GeSc₂TiO₆ in R3, (0001) plane strained biaxially by +1% / PET-OMAD-S+D3(BJ) (machine-learned potential) / elastic strain energy: 1.855 meV/atom / avg. in-plane stress (+ = tension): 2.653 GPa
magnesium nickel oxide (MgNiO₂) in R-3m / GGA-PBEsol / mean atomic volume: 9.2 A^3/atom
lanthanum yttrium gallium oxide (LaYGa₂O₆) in R32, +2% [0001] uniaxial strain / SCAN / calculated direct band gap: 4.596 eV
GeSiO₄ in P321, P = 9 GPa / SCAN / electron effective mass: 0.52 m0
yttrium oxide in P4₂/mcm / PET-MAD-S 1.6 (machine-learned potential) / mean atomic volume: 16.0 A^3/atom [experimental value: Y2O3 (Ia-3): volume = 14.90 Å³/atom (295 K, diffraction)]
pyrochlore Lu2Zr2O7 in Fd-3m / r2SCAN+D3(BJ) / mean atomic volume: 12.7 A^3/atom
KRbSn2O3 in R-3m, +0.8% biaxial strain in the (0001) plane / HSE06@PBE / calculated band gap: 1.59 eV
EuGeSi₃O₉ in P-6c2 / PBE+U / maximum local spin moment: 6.740 μB